Calculated properties

We ran GW (G₀W₀@PBE) on YNiSb in F4̄3m, No. 216 ([001] axis strained by +3%, remaining dimensions unchanged) and found that its theoretical band gap is 0.79 eV.
We ran PBEsol on ordered Mg₀.₅Zn₀.₅Se in R3̄m, No. 166 ([0001] axis strained by -3.6%, remaining dimensions unchanged) and found that its energy relative to the unstrained cell is 11.23 meV/atom and its uniaxial stress, positive in tension is -5.069 GPa.
When body-centered tetragonal indium metal (external pressure of 1.5 GPa) is calculated with PBE, the resistivity times mean free path, ρλ (in the basal plane) is 7.003 10⁻¹⁶ Ω m² and the resistivity times mean free path, ρλ (along c) is 7.692 10⁻¹⁶ Ω m².
We ran WC on Ti₂AlC MAX phase in P6₃/mmc, No. 194 (-1.5% isotropic strain within the (0001) plane) and found that its theoretical band gap is 0.00 eV. Measurements on unstrained Ti2AlC (MAX phase, P63/mmc) find a band gap of 0 eV (a metal, no gap).
When PbNb2O6 in P-31m is calculated with PET-OMAD-S (machine-learned potential) (remark: without LO-TO splitting), the highest zone-center phonon frequency is 697 cm⁻¹.
When HfZrAlN₃ in I4mm, No. 107 is calculated with WC, the theoretical band gap is 0.00 eV.
When GaAs (gallium monoarsenide) is calculated with PET-OMAD-S (machine-learned potential), the bulk modulus is 64 GPa. When GaAs (F-43m) is measured, the bulk modulus is 75.3 GPa (zincblende).
When CaMg₂N₂ (calcium magnesium nitride) in P3̄m1, No. 164 is calculated with r2SCAN, the hole mass (harmonic mean over directions) is 0.583 m_e.
We ran rSCAN on xenotime YPO4 in I41/amd and found that its mean electron effective mass is 1.55 electron masses.
When vacancy-ordered double perovskite cesium hexabromotellurate(IV) in Fm3̄m, No. 225 is calculated with PBEsol, the theoretical smallest direct gap is 2.186 eV.
When Y₂InN₃ in P3̄m1, No. 164 is calculated with r2SCAN0, the theoretical band gap is 3.36 eV.
We ran PBEsol on BiGaN2 in P-4m2 and found that its density is 8.246 g/cm³, its mean distance to the nearest neighbour is 2.080 Å, its lattice constant a is 3.450 Å, its lattice constant c is 5.188 Å and its mean distance from the Bi site to its 4 nearest neighbours is 2.358 Å.
We ran PBEsol on 3R-copper(I) gallium oxide (uniaxially strained by +2.4% along [0001]) (remark: doubtful) and found that its hole mass (harmonic mean over directions) is 1.066 m_e.
We ran r2SCAN on α-germanium(II) telluride in R3m, No. 160 (-2.4% isotropic strain within the (0001) plane) and found that its volume is 27.4 Å³ per atom. In experiments on unstrained GeTe (Fm-3m), the volume is 26.81 Å³/atom (diffraction).
We ran HSE06@PBE on beta-sodium azide (external pressure of 3 GPa) and found that its theoretical band gap is 5.13 eV.
When ordered Sc₀.₂₅In₀.₅Al₀.₂₅N in Cmmm, No. 65 is calculated with PBE0, the theoretical band gap is 2.94 eV.
When rock-salt strontium monotelluride in Fm3̄m, No. 225 (uniaxially strained by -2% along [001]) is calculated with PBEsol, the theoretical band gap is 1.48 eV. In experiments on unstrained SrTe (Fm-3m), the smallest direct gap is 3.6 eV (optical spectroscopy).
We ran PBE+rVV10L on zinc-blende GaP in F-43m (-1.5% biaxial strain in the (001) plane) and found that its volume is 20.2 Å³ per atom. Measurements on unstrained GaP (F-43m) find a volume of 20.24 Å³/atom (diffraction).
We ran PBE on beta-lithium aluminide and found that its volume is 16.1 Å³ per atom.
When ε-TiH2 in I4/mmm is calculated with r2SCAN, the resistivity times mean free path, ρλ (along c) is 14.91 10⁻¹⁶ Ω m².
When Y₃Mg₂Tl in P3̄m1, No. 164 is calculated with PET-OMAD-S (machine-learned potential), the shear modulus (Hill average) is 20.22 GPa, the Young's modulus (Hill average) is 52.98 GPa, the highest zone-centre vibration of the computed cell is 221.8 cm⁻¹, the energy of mixing from YTl and YMg in the Pm-3m structure is -25.66 meV/atom, the Poisson's ratio (Hill average) is 0.310 and the longitudinal speed of sound in a polycrystal is 3.658 km/s.
When ZrWN in P4/nmm, No. 129 is calculated with PBE, the density of states within about 0.2 eV of the Fermi level is 0.915 states/eV per atom.
We ran PW91+SOC on ZrCu in P4/nmm, No. 129 and found that its density of states within about 0.2 eV of the Fermi level is 0.588 states/eV per atom and its mean Fermi velocity is 4.945 10⁵ m/s.
We ran PBEsol on NiAl in P-6m2 and found that its formation energy is -0.47 eV per atom. When NiAl (Pm-3m) is measured, the formation enthalpy is -118.5 kJ/mol (298 K).
We ran SevenNet-0 (machine-learned potential) on AlAs (aluminium arsenide) ([001] axis strained by +4.5%, remaining dimensions unchanged) and found that its energy relative to the unstrained cell is 14.09 meV/atom and its uniaxial stress, positive in tension is 4.112 GPa.
We ran LDA on fluorite-type lanthanum dihydride in Fm3̄m, No. 225 (+1% isotropic strain within the (001) plane) and found that its lowest optical phonon at the zone centre (negative if imaginary) is 848.2 cm⁻¹.
When rock-salt SrS in Fm-3m (at 2 GPa) is calculated with GW (G₀W₀@LDA), the theoretical band gap is 3.95 eV. As measured, SrS (Fm-3m) at ambient pressure has a band gap of 4.1 eV (298 K).
When B2 YZn in Pm3̄m, No. 221 (uniaxially strained by -1.5% along [001]) is calculated with PBEsol, the resistivity from phonons at 300 K (in the basal plane) is 62.89 μΩ cm, the resistivity from phonons at 300 K (along c) is 77.93 μΩ cm, the electron-phonon coupling constant λ is 0.860 and the electrons' mean free path at 300 K is 1.934 nm. Experiment gives unstrained YZn (β' (ordered beta-brass type), Pm-3m) a resistivity of 30 μΩ cm (single crystal, 298 K, approximate value).
We ran LDA on FeSi-type cobalt monosilicide (external pressure of 3 GPa) and found that its volume is 10.3 Å³ per atom.
When B2 AuZn in Pm-3m (at 20 GPa) is calculated with r2SCAN, the density of states within about 0.2 eV of the Fermi level is 0.213 states/eV per atom, the mean Fermi velocity is 15.52 10⁵ m/s, the Drude plasma energy (mean over directions) is 10.07 eV and the resistivity times mean free path, ρλ (mean over directions) is 7.771 10⁻¹⁶ Ω m².
We ran PBEsol on PbHCl in P4/nmm, No. 129 and found that its elastic Debye temperature is 219.5 K.
When Ta₂HfC₃ in I4/mmm, No. 139 is calculated with PBEsol, the bulk modulus is 312 GPa.